compound, space group, functional, result, lab value
HfMoO4(TeO3), P-1, DFT-HSE06, calculated minimum direct energy gap 4.98 eV, -
dithallium tritelluride, Cc, DFT-r2SCAN, formation energy -0.20 eV/atom, "Tl2Te3 (C2/c): formation enthalpy = -0.187 eV per atom (at 298 K, by electromotive force measurements)"
TaWOs, I4mm, DFT-r2SCAN, cell volume per atom 16.0 Å³/atom, -
LiAu5O8, P-4m2, DFT-r2SCAN, cell volume per atom 13.0 Å³/atom, -
IrTe6F3, R-3c, r2SCAN+rVV10, calculated energy gap 1.50 eV, -
CsAgPdBr6, F-43m, r2SCAN+rVV10, total magnetic moment per atom 0.00 μB per atom, -
LuFe12, I4/mmm, DFT-r2SCAN, cell volume per atom 13.0 Å³/atom, -
BeFeCl4, Cmcm, r2SCAN+rVV10, density 2.89 g cm⁻³; atomisation energy per atom 3.73 eV/atom, -